First-principles data

With r2SCAN meta-GGA, we obtain for Ag$_{2}$ZrGe$_{2}$O$_{7}$ (space group #2) an average volume per atom of 13.8 Å^3/atom. With DD-r2SCANH with spin-orbit coupling, we obtain for TlPbPS$_{4}$ (space group #62) a minimum direct energy gap less the fundamental gap with the dielectric-dependent hybrid DD-r²SCANH of 0.01 eV. With r2SCAN+U, we obtain for lanthanum vanadite (space group #62) a ΔE$_{f}$ of -3.27 eV/atom. Calculations on Tl2CN2 (space group C2/m) with r2SCAN meta-GGA yield a calculated E$_{g}$^dir of 2.05 eV. Calculations on LaAuSeS (space group #57) with r2SCAN meta-GGA yield an electronic contribution to the dielectric constant from r2SCAN of 9.79. With r2SCAN meta-GGA, we obtain for K$_{2}$Be$_{5}$H$_{12}$ (space group #5) a ρ$_{calc}$ of 1.12 g/cm³, a formation energy ΔE$_{cp}$ relative to the most competing phases of 19 meV atom⁻¹ and a cohesive energy of 2.74 eV/atom. With r2SCAN meta-GGA, we obtain for CaCoSi3 (space group Cmmm) a ΔE$_{f}$ of -0.39 eV/atom. With r2SCAN+rVV10, we obtain for TaNb$_{2}$MoS$_{8}$ (space group #8) a calculated band gap of 0.00 eV. With r2SCAN meta-GGA, we obtain for Er$_{2}$AlSi$_{2}$ (space group #71) a ΔE$_{f}$ of -0.77 eV/atom. With HSE06 hybrid DFT, we obtain for thallium gallium disulfide (space group #140) a calculated band gap of 1.22 eV. As measured, TlGaS2 (monoclinic layered, C2/c) has a band gap of 2.46 eV (300 K). With r2SCAN meta-GGA, we obtain for Y$_{2}$NiFeO$_{6}$ (space group #14) a net magnetic moment μ of 0.00 μ_B/atom. Calculations on Cs$_{2}$SrF$_{4}$ (space group #139) with r2SCAN meta-GGA yield a ρ$_{calc}$ of 4.26 g/cm³, a formation energy ΔE$_{cp}$ relative to the most competing phases of 19 meV atom⁻¹ and a cohesive energy of 4.38 eV/atom. Calculations on Ni$_{7}$Al$_{2}$O$_{10}$ (space group #164) with r2SCAN+U yield an average volume per atom of 9.6 Å^3/atom. Calculations on LiRhGe (space group #129) with r2SCAN meta-GGA yield an average volume per atom of 16.7 Å^3/atom. With r2SCAN meta-GGA, we obtain for ScCuSi (space group #187) a ΔE$_{f}$ of -0.66 eV/atom. Calculations on Li$_{4}$CoO$_{3}$(O$_{2}$) (space group #12) with r2SCAN+U yield a ΔE$_{f}$ of -1.61 eV/atom.